Simulation summary

According to PET-OMat-S+D3(BJ) (machine-learned potential), HgSe (space group Pnma) has a compression modulus of 23 GPa. Experiment gives HgSe (F-43m) a bulk modulus of 51.66 GPa (ultrasonic elastic constants).
At the SG4 level, the Pb3CdS4(100) surface (space group Imm2) (6.1 Å thick layer) (remark: doubtful: it includes the strain energy of another functional's geometry) shows a surface energy σ of 0.57 J/m^2.
According to HSE, Ti6CN (space group P-31c) has a DOS within ~0.4 eV of E_F of 0.548 states/eV per atom.
According to HSE, the CsZnInP2(010) surface (space group C2/m) (8.3 Å thick layer) has an ionization potential of 4.04 eV.
According to LDA, the (101) surface of BaIn2Te4 (space group P4/nbm) (8.1 Å film) (remark: doubtful: it includes the strain energy of another functional's geometry) has a surface energy σ of 0.53 J/m^2.
At the LDA level, the (10-10) surface of Au5CuSn6 (space group P-31m) (19.3 Å film) shows a surface energy σ of 1.04 J/m^2.
At the HSE level, a (10-10)-cut slab of Co3AuSn2 (~11 Å thick, indexed on the ordered crystal's axes, outermost Sn replaced by Si) shows a DOS within ~0.2 eV of E_F of 0.262 states/eV per atom, a DOS spin polarization near E_F of -6.88 % and a maximum site-projected spin moment of 1.955 μB.
At the SevenNet-l3i5 (machine-learned potential) level, the Zr3As2(001) surface (space group Pnma) (10.1 Å thick layer) shows a surface energy σ of 1.56 J/m^2.
At the HSE level, a (0001)-cut slab of Ba2NiF6 (slab thickness of about 9 Å, surface indexed in the ordered cell) shows a maximum site-projected spin moment of 1.774 μB.
At the LDA level, the (0001) surface plane of Co2Se3 (cobalt sesquiselenide) (space group R-3c) (10.3 Å thick layer) shows a DOS within ~0.4 eV of E_F of 0.764 states/eV per atom.
According to GGA-PBEsol, the Ta2W5(0001) surface (space group R-3m) (19.3 Å thick layer) has a surface energy σ of 3.78 J/m^2.
At the HSE level, MgS (magnesium sulphide) (space group Cmc2_1) shows a calculated electronic band gap of 4.54 eV.
According to r²SCAN, a two-dimensional crystal of RhBr3 (rhodium tribromide) has a conduction band minimum below the vacuum level of 4.64 eV.
At the BEEF-vdW level, the point defect V(Sb)⁰ (site 1 of 3) in InAl5P3Sb3 (space group P3m1) (48-atom cell, chemical potentials of the pure elements) (remark: doubtful) shows a defect formation enthalpy ΔH_f of 0.79 eV.
According to HSE, the (11-20) surface of BaPd2Au (space group R-3m) (4.6 Å film) has a calculated electronic band gap of 0.00 eV.
According to r²SCAN, the point defect Sb(Bi) in a sheet of Pd5BiSe2 (site fraction 1/4) has a DOS within ~0.4 eV of E_F of 0.521 states/eV per atom.